First-principles data

r²SCAN gives TiNbC2 [P63/mmc, No. 194] a volume per atom of 10.8 Å³ per atom.

r2SCAN+rVV10 gives Cs5CuO2Se [P4/mmm, No. 123] a volume per atom of 35.2 Å³ per atom.

r²SCAN predicts that SrPd4Si4 [P42/nmc] has a volume per atom of 16.9 Å³ per atom.

r²SCAN gives Ba2Si [Pnma, No. 62] a volume per atom of 38.6 Å³ per atom.

r2SCAN+rVV10 predicts that cubic perovskite KMnCl3 has a volume per atom of 24.5 Å³ per atom.

HSE06 predicts that Ac3AgSnS7 [P63] has a volume per atom of 25.7 Å³ per atom.

r²SCAN gives SrCa3PtO6 [R-3c, No. 167] a volume per atom of 13.3 Å³ per atom.

PBE gives CaSc5Al2 [Amm2, No. 38] a volume per atom of 22.9 Å³ per atom.

r²SCAN predicts that body-centered cubic Sr has a volume per atom of 55.6 Å³ per atom. As measured, Sr (Fm-3m) has a volume of 56.32 Å³/atom (diffraction).

r²SCAN gives AgSi2P3 [Imm2, No. 44] a volume per atom of 19.4 Å³ per atom.

r2SCAN+rVV10 predicts that Cs2CuAsSe4 [Fddd, No. 70] has a volume per atom of 32.2 Å³ per atom.

r2SCAN+U+rVV10 predicts that V2MoCl7 [C2/m, No. 12] has a volume per atom of 22.6 Å³ per atom.

r²SCAN gives BaPdTe [P213, No. 198] a volume per atom of 30.9 Å³ per atom.

r²SCAN predicts that Cs2HgTe [Fm-3m, No. 225] has a volume per atom of 45.5 Å³ per atom.

LDA gives Li10Hg2S7 [Fmm2, No. 42] a volume per atom of 16.6 Å³ per atom.

r2SCAN+U predicts that Li2Mn2O5 [P-1] has a volume per atom of 9.1 Å³ per atom.

r2SCAN+rVV10 gives BaCdSbF [P4/nmm, No. 129] a volume per atom of 25.5 Å³ per atom. Experimentally, it has a volume of 25.53 Å³/atom (200 K, diffraction).

r2SCAN+rVV10 gives Rb3BiBr6 [R3, No. 146] a volume per atom of 40.7 Å³ per atom.

HSE06 predicts that Na9Sm6NbO16 [P-42m, No. 111] has a volume per atom of 14.0 Å³ per atom.

r²SCAN gives La2Al3Br15 [R32] a volume per atom of 55.5 Å³ per atom.

PBE gives As2O3 [P42/mbc, No. 135] a volume per atom of 13.8 Å³ per atom. Experimentally, As2O3 (P21/c) has a volume of 16.25 Å³/atom (100 K, diffraction).

HSE06 predicts that Cs2TeF6 [P31c, No. 159] has a volume per atom of 22.4 Å³ per atom.

HSEsol gives RbPb2Br5 [Cmmm, No. 65] a volume per atom of 38.2 Å³ per atom. When RbPb2Br5 (I4/mcm) is measured, the volume is 32.05 Å³/atom (diffraction).

r²SCAN gives CaCoGe [P4/nmm, No. 129] a volume per atom of 19.1 Å³ per atom.